First-principles data

When SnSb2Te4 in I-4m2 is calculated with DFT-LDA (remark: doubtful: it includes the strain energy of another functional's geometry), the formation energy is -0.04 eV atom⁻¹. In the lab, SnSb2Te4 (R-3m) shows a formation enthalpy of -0.2079 eV/atom (298 K, EMF).
We ran SCAN on NbAu₃Se₃S in R3m (remark: doubtful: it includes the strain energy of another functional's geometry) and found that its formation energy is -0.39 eV atom⁻¹.
When Pd₃FeMn₂ in Cmmm is calculated with DFT-LDA, the formation energy is 0.13 eV atom⁻¹.
We ran PET-OMAD-S (machine-learned potential) on V₂Nb₂TaN₅ in R3m and found that its formation energy is -1.16 eV atom⁻¹.
We ran MACE-MPA-0 (machine-learned potential) on Co₄YB in P6/mmm and found that its formation energy is -0.30 eV atom⁻¹.
We ran GGA-PBE on Al₂GaIn₃Sb₆ in P3m1 (remark: doubtful: it includes the strain energy of another functional's geometry) and found that its formation energy is -0.13 eV atom⁻¹.
We ran GGA-PBE on TaSiC₂ in P3m1 and found that its formation energy is 0.00 eV atom⁻¹.
We ran DFT-LDA on GaTe in P63/mmc and found that its formation energy is -0.15 eV atom⁻¹. In experiments on GaTe (C2/m), the formation enthalpy is -78.8 kJ/mol (298 K, calorimetry).
We ran PET-OMAD-S (machine-learned potential) on Ga₂In₄N₃As₃ in Cm and found that its formation energy is 0.00 eV atom⁻¹.
We ran GGA-PBE on ordered Hf₁.₅Zr₀.₅Co in Fd3̄m and found that its formation energy is -0.28 eV atom⁻¹.
We ran PBE+D3(BJ) on ordered GaTe₀.₂₅Se₀.₅S₀.₂₅ in P3m1 (ordered, space group P3m1, 0% unlike pairs) and found that its formation energy is -0.51 eV atom⁻¹.
We ran MACE-MPA-0 (machine-learned potential) on Mg6CdO7 in R-3m and found that its formation energy is -2.57 eV atom⁻¹.
We ran DFT-LDA on HgPbI₄ in R3̄m and found that its formation energy is -0.80 eV atom⁻¹.
We ran r²SCAN on IrRu₂NbO₈ in Imm2 and found that its formation energy is -1.56 eV atom⁻¹.
When HfSiO₄ in Cmmm is calculated with GGA-PBEsol, the formation energy is -2.95 eV atom⁻¹. When HfSiO4 (I41/amd) is measured, the formation enthalpy is -2050 kJ/mol (powder, 298 K, drop solution calorimetry).
We ran GGA-PBEsol on SnPbPt₁₀Si₂ in Pmmm and found that its formation energy is -0.47 eV atom⁻¹.
We ran AM05 on L10 PtFe (remark: doubtful: it includes the strain energy of another functional's geometry) and found that its formation energy is -0.21 eV atom⁻¹. In experiments on it, the formation enthalpy is -45.9 kJ/mol, or -0.238 eV per atom (give or take 0.02).
We ran r²SCAN+rVV10 on AlCo₂ in P3̄m1 (remark: doubtful: it includes the strain energy of another functional's geometry) and found that its formation energy is -0.34 eV atom⁻¹.
We ran PET-MAD-S 1.6 (machine-learned potential) on GaIn₂As₂Sb in P3m1 and found that its formation energy is -0.29 eV atom⁻¹.
When Ni₃CoSi₈ in Pm3̄m is calculated with SevenNet-l3i5 (machine-learned potential), the formation energy is -0.40 eV atom⁻¹.
When MnSn₂O₄ in Fd3̄m is calculated with PBE+U, the formation energy is -1.66 eV atom⁻¹.
When NiVB₂ in Pnma is calculated with GGA-PBE, the formation energy is -0.52 eV atom⁻¹.
When Ca₃P₄ in Fdd2 is calculated with GGA-PBEsol, the formation energy is -1.00 eV atom⁻¹.
We ran PET-OMat-S (machine-learned potential) on ReMnCa₃Se₇ in I4mm and found that its formation energy is -0.83 eV atom⁻¹.
When Ge₂BC₂ in I4/mmm is calculated with GGA-PBEsol, the formation energy is 0.91 eV atom⁻¹.
When an ultrathin sheet of ReNb₂S₆ is calculated with AM05 (remark: doubtful: it includes the strain energy of another functional's geometry), the formation energy is -0.95 eV atom⁻¹.
When PdNi in P6̄m2 is calculated with GGA-PBEsol, the formation energy is 0.10 eV atom⁻¹.
When MoTiS₄ in P6̄m2 is calculated with DFT-LDA (remark: doubtful: it includes the strain energy of another functional's geometry), the formation energy is -1.20 eV atom⁻¹.
When Fe3CoNi2 in P3m1 is calculated with BLYP (remark: doubtful: it includes the strain energy of another functional's geometry), the formation energy is 0.13 eV atom⁻¹.
When SnGeSi₄ in C222₁ is calculated with PET-MAD-S 1.6 (machine-learned potential), the formation energy is 0.08 eV atom⁻¹.
When SnHfO₄ in Cmmm is calculated with PW91, the formation energy is -2.53 eV atom⁻¹.
We ran GGA-PBE on an ultrathin sheet of BiPSeTe₂ and found that its formation energy is -0.03 eV atom⁻¹.